Calculated properties

ZrPtGa (P63/mmc), +0.75% [11-20] uniaxial strain | LDA | V/N 16.5 Å³ per atom
Hg2Mn3S2Te3 (R3m) | r²SCAN (remark: not the ground state) | V/N 29.3 Å³ per atom
antiperovskite Mg3NAs (Pm-3m), at 10 GPa | LAK | V/N 13.6 Å³ per atom
KLuO2 (P63/mmc) | SevenNet-l3i5 (machine-learned potential) | V/N 15.5 Å³ per atom
Cu2Al (C2/m) | GGA-PBEsol | V/N 12.4 Å³ per atom
Th2NSbO (P3m1) | SevenNet-0 (machine-learned potential) | V/N 22.0 Å³ per atom
YSAt (P21/m) | GGA-PBEsol | V/N 35.3 Å³ per atom
MgY4Se7 (Cm), +1% [010] uniaxial strain | GGA-PBEsol | V/N 24.4 Å³ per atom
ordered Mg0.5Zn0.5Te (P-4m2), under biaxial strain of -2.25% in the (001) plane | PET-OMAD-S+D3(BJ) (machine-learned potential) | V/N 28.9 Å³ per atom
WGa3 (Pmm2) | GGA-PBEsol | V/N 15.3 Å³ per atom
Sb2S3 (antimony trisulfide) (R-3m) | HSE06+D3 | V/N 24.4 Å³ per atom [experimental value: Sb2S3 (Pnma): volume 24.38 Å³/atom (293 K, diffraction)]
ordered Pt2Ge0.5Si0.5 (P4/mmm) | HSE06 | V/N 15.9 Å³ per atom
FeRhCoSi (F-43m), +1% uniaxial strain along [001] | HSE12s | V/N 12.5 Å³ per atom
β-cristobalite silica (I-42d), +2% [100] uniaxial strain | r²SCAN | V/N 15.4 Å³ per atom [experimental value: unstrained SiO2 (P3221): volume 12.55 Å³/atom (diffraction)]
KAuH2 (Immm) | PET-OMAD-S (machine-learned potential) | V/N 18.5 Å³ per atom
AuInSe4 (C2/m) | HSE06 (remark: doubtful: it relaxed to a cell whose proportions differ from the given one's by over 8%) | V/N 25.1 Å³ per atom
ordered InP0.2As0.8 (I-4m2), under biaxial strain of +1.2% in the (001) plane | LDA | V/N 27.3 Å³ per atom
Hg4Se3S (Amm2) | r2SCAN+D3(BJ)-ATM | V/N 29.7 Å³ per atom
Ga-III (I4/mmm) | TM | V/N 17.0 Å³ per atom [experimental value: Ga (Cmcm): volume 18.68 Å³/atom (257 K, diffraction)]
Pd2AgZn (Fm-3m) | HISS | V/N 15.2 Å³ per atom
SrSc2S4 (I422) | r²SCAN | V/N 26.3 Å³ per atom [experimental value: SrSc2S4 (Pnma): volume 21.44 Å³/atom (diffraction)]
β-gallium selenide (P63/mmc), at 2 GPa | PET-OMat-S+D3(BJ) (machine-learned potential) | V/N 23.3 Å³ per atom [experimental value: GaSe (P63/mmc) at ambient pressure: volume 24.24 Å³/atom (diffraction)]
cubic LaFeO3 (Pm-3m) | SevenNet-l3i5 (machine-learned potential) | V/N 12.4 Å³ per atom [experimental value: LaFeO3 (Pnma): volume 12.14 Å³/atom (275 K, diffraction)]
TlCoCl3 (P63/mmc), -2.4% biaxial strain in the (10-10) plane | HSE06 | V/N 25.0 Å³ per atom
InAl3N2As2 (Cm) | LDA | V/N 16.8 Å³ per atom
Ir2PtNiAl2 (P4mm) | GGA-PBEsol | V/N 13.2 Å³ per atom
MgTlInZnF6 (F-43m) | r²SCAN | V/N 13.8 Å³ per atom
Ca2LaNbO6 (C2/m) | r2SCAN+D3(BJ)-ATM | V/N 14.2 Å³ per atom
ordered Hf0.5Zr0.5Ag (P4mm) | vdW-DF3-opt2 | V/N 19.4 Å³ per atom
rock-salt silver chloride (Fm-3m), +0.8% [111] uniaxial strain | GFN1-xTB (tight binding) | V/N 21.7 Å³ per atom [experimental value: unstrained AgCl (Fm-3m): volume 21.33 Å³/atom (diffraction)]
SnBr2 (tin(II) bromide) (C2/m) | rVV10 | V/N 32.0 Å³ per atom
ordered ScTe0.5Se1.5 (P-4m2) | vdW-DF-cx | V/N 21.6 Å³ per atom